## GaAlNAs [P3m1]
DFT-r2SCAN results
lattice constant a: 3.583 Å
lattice constant c: 5.948 Å
density: 4.662 g/cm³
mean distance to the nearest neighbour: 2.058 Å
shortest distance from Al to its first shell of neighbours: 1.876 Å
longest distance from Al to its first shell of neighbours: 1.876 Å

## BaGaPO [P3m1]
DFT-r2SCAN results
lattice constant a: 4.027 Å
lattice constant c: 6.203 Å
density: 4.841 g/cm³
mean distance to the nearest neighbour: 2.182 Å

## NbV5 [C2/m]
DFT-r2SCAN results
lattice constant a: 7.443 Å
lattice constant b: 4.296 Å
lattice constant c: 5.281 Å
density: 6.836 g/cm³
mean distance to the nearest neighbour: 2.559 Å
mean distance from Nb to its 8 nearest neighbours: 2.646 Å

## K2BeO2 [I4/mmm]
DFT-HSE06 results
lattice constant a: 3.917 Å
lattice constant c: 12.06 Å
density: 2.138 g/cm³
mean distance to the nearest neighbour: 1.932 Å

## BGa3P4 [R3m]
DFT-r2SCAN results
lattice constant a: 3.705 Å
lattice constant c: 36.55 Å
density: 3.942 g/cm³
mean distance to the nearest neighbour: 2.209 Å

## In2Ni3Se2 shandite, -1.5% biaxial strain in the (11-20) plane
DFT-r2SCAN results
lattice constant a: 5.377 Å
lattice constant c: 13.95 Å
density: 7.923 g/cm³
mean distance to the nearest neighbour: 2.395 Å
shortest distance from Ni to its first shell of neighbours: 2.254 Å
longest distance from Ni to its first shell of neighbours: 2.263 Å
experiment: unstrained In2Ni3Se2 (R-3m): a = 5.414, c = 14.202 Å (293 K, X-ray diffraction)

## Zr4GaSnC2 [P-6m2]
DFT-PBEsol results
lattice constant a: 3.321 Å
lattice constant c: 14.31 Å
density: 7.013 g/cm³
mean distance to the nearest neighbour: 2.469 Å

## CdO3Zn2 [P3m1]
DFT-r2SCAN results
lattice constant a: 3.324 Å
lattice constant c: 16.52 Å
density: 6.120 g/cm³
mean distance to the nearest neighbour: 1.993 Å